Cu3PdCa2Sb4 (P-4m2, no. 115) by DFT-r2SCAN => unsigned quadrupole coupling constant (QCC) of Pd 6.68 MHz, highest nuclear quadrupole resonance frequency of palladium 2.01 MHz
Hf3CoSe6 (R-3, no. 148) by DFT-r2SCAN => normalized volume derivative of the magnetic moment, (V/M)(dM/dV) 0.17, bulk modulus (K) 58.6 GPa
La2SbS (P-3m1, no. 164) by r²SCAN+rVV10 => real part of the dielectric function at 633 nm 5.6, imaginary permittivity ε″ at 633 nm 6.1
BeAu2 (I4/mmm, no. 139) by DFT-r2SCAN => DOS at EF 0.23 per eV per atom
In15Co2Eu3 (P4/mbm, no. 127) by DFT-r2SCAN => DOS at EF 0.43 per eV per atom
InTi6Hf (Amm2, no. 38) by DFT-r2SCAN => nearest-neighbour spacing d(Ti–Ti) 2.79 Å, nearest-neighbour bond length d(Hf–Ti) 2.92 Å, nearest-neighbour bond length d(Ti–In) 2.95 Å
Mo3Ni (Cmmm) by DFT-r2SCAN => average net Bader charge per Mo atom 0.14 e, average net Bader charge per Ni atom -0.43 e
Cd2TeS (I-42d, no. 122) by r²SCAN+rVV10 shifted to the HSE06 gap => long-wavelength refractive index 2.53, ε∞ 6.39, n at 589 nm 2.80, birefringence in the long-wavelength limit 0.003, Δn at 589 nm 0.035, energy at which direct absorption first reaches 1 per micrometre 1.76 eV
Sn3Au4Sr2Sb (P-4m2, no. 115) by DFT-r2SCAN => CIE 1976 lightness 77, CIELAB a* 0.00, colour coordinate b* 5, metric chroma C*ab 5
AlAu4Ag2Sr2 (I4/mmm, no. 139) by DFT-r2SCAN => formation energy -0.51 eV/atom
Fe2K3H9 (P63/mmc, no. 194) by DFT-r2SCAN => electron density-of-states effective mass 23 mₑ, Nc at room temperature 2.7e+21 cm^-3, separation between the lowest conduction band and the next one of the same spin 0.00 eV, hole density-of-states effective mass 26 mₑ, effective density of states in the valence band at room temperature 3.3e+21 cm^-3, spacing between the uppermost valence band and the next one of like spin 0.00 eV
BeAgKBr4 (P21/m, no. 11) by r²SCAN+rVV10 => mean atomic volume 26.9 A^3/atom
CeKBr3 (C2/m, no. 12) by r²SCAN+U => principal EFG component Vzz at the K site -0.24 ×10²¹ V/m², asymmetry parameter of the electric field gradient at K 0.36, unsigned quadrupole coupling constant (QCC) of K 0.356 MHz, highest nuclear quadrupole resonance frequency of potassium 0.182 MHz
NiSr2F8 (C2/m, no. 12) by r²SCAN+U => mean atomic volume 14.5 A^3/atom
Sr3O6S (Cmc21, no. 36) by DFT-r2SCAN => electron density-of-states effective mass 0.51 mₑ, Nc at room temperature 9.1e+18 cm^-3, E_CB2 − E_CB1 1.53 eV, mh 2.3 mₑ, hole density-of-states effective mass 8.7 mₑ, effective density of states in the valence band at room temperature 6.4e+20 cm^-3
C5H5CdIN6O (P21/c) by r²SCAN+rVV10 => principal EFG component Vzz at the Cd site -2.62 ×10²¹ V/m², asymmetry parameter of the electric field gradient at Cd 0.21, principal EFG component Vzz at the O site -12.8 ×10²¹ V/m², asymmetry parameter of the electric field gradient at O 0.83, unsigned quadrupole coupling constant (QCC) of O 7.94 MHz, highest nuclear quadrupole resonance frequency of oxygen 2.16 MHz
Tl5AtF8 (I-4, no. 82) by DFT-r2SCAN => calculated minimum direct energy gap 3.04 eV, calculated energy gap including spin-orbit interaction 2.56 eV, calculated smallest same-k valence-to-conduction gap with SOC 2.66 eV
Ta2Sb2S7 (Imm2, no. 44) by r²SCAN+rVV10 => C44 14.9 GPa, C55 22.7 GPa, C66 36.1 GPa
TlRu2Th2 (Cmmm, no. 65) by DFT-r2SCAN => calculated energy gap including spin-orbit interaction 0.00 eV
SmCeTl2S4 (P2/m, no. 10) by r²SCAN+rVV10 (remark: 4f levels left out) => energy above the hull (EAH) 1 meV per atom, mass per unit volume 6.25 g cm⁻³, net magnetic moment excluding Sm 4f moments 1 μB per formula unit
Sc7AuS5 (Cmcm, no. 63) by DFT-r2SCAN => Au 5d partial density of states at the Fermi level per eV per Au atom 0.099, Sc 3d partial density of states at the Fermi level per eV per Sc atom 0.84, S 3p partial density of states at the Fermi level per eV per S atom 0.065
VCaBr4 (C2/m, no. 12) by r²SCAN+U+rVV10 shifted to the HSE06 gap => long-wavelength refractive index 1.85, ε∞ 3.42, n at 589 nm 1.89, birefringence in the long-wavelength limit 0.047, Δn at 589 nm 0.052, constringence 34
U2PN2 (P-3m1, no. 164) by DFT-r2SCAN => magnitude of ms(U) with SOC 1.11 μ_B, net spin moment with SOC 2.68 μB per formula unit
GaP2O6F (C2/c, no. 15) by DFT-r2SCAN => nearest-neighbour bond length d(P–O) 1.48 Å, nearest-neighbour bond length d(Ga–O) 1.90 Å, nearest-neighbour bond length d(Ga–F) 2.10 Å
Ni3Mn (P63/mmc, no. 194) by DFT-r2SCAN => mean atomic volume 11.2 A^3/atom [experiment: Ni3Mn (Pm-3m): volume 11.60 Å³/atom (diffraction)]
Sr2SnO4 (Cmce) by DFT-HSE06 => calculated bandgap 4.61 eV [experiment: optical gap 4.6 eV (roughly, at an unstated temperature, by optical absorption)]
InF2 (C2/c, no. 15) by GW (G₀W₀@r²SCAN) => calculated minimum direct energy gap 3.46 eV, renormalisation factor Z at the valence-band maximum 0.80, Z(CBM) 0.83, calculated energy gap including spin-orbit interaction 3.46 eV, calculated smallest same-k valence-to-conduction gap with SOC 3.46 eV
W4NbSc (F-43m, no. 216) by DFT-r2SCAN => number of electrons in occupied 3d states per Sc atom 1.8, normalized first moment of the occupied Sc 3d projected density of states about EF -1.67 eV, number of electrons in occupied 4d states per Nb atom 4.2, normalized first moment of the occupied Nb 4d projected density of states about EF -1.76 eV, number of electrons in occupied 5d states per W atom 5.0, normalized first moment of the occupied W 5d projected density of states about EF -2.47 eV
In4AsS3 (I4/mmm, no. 139) by DFT-r2SCAN => DOS at EF 0.34 per eV per atom
Al8Mn4U (I4/mmm, no. 139) by DFT-r2SCAN => interband ε2 at 0.5 eV 70, interband ε2 at 0.75 eV 54, interband ε2 at 1 eV 40, interband ε2 at 1.25 eV 29, interband ε2 at 1.5 eV 22, interband ε2 at 2 eV 18
C11H14N2O5 (P21, no. 4) by r²SCAN+rVV10 => C11 33.8 GPa, C12 12.2 GPa, C13 6.8 GPa, C22 19.4 GPa, C23 7.5 GPa, C33 12.3 GPa
Ni2FeSe4 (C2/m) by DFT-r2SCAN => worst-axis resistivity scaling figure of merit ρ0 × λ 35.4 ×10⁻¹⁶ Ω m², degree of spin polarization of the current -48 %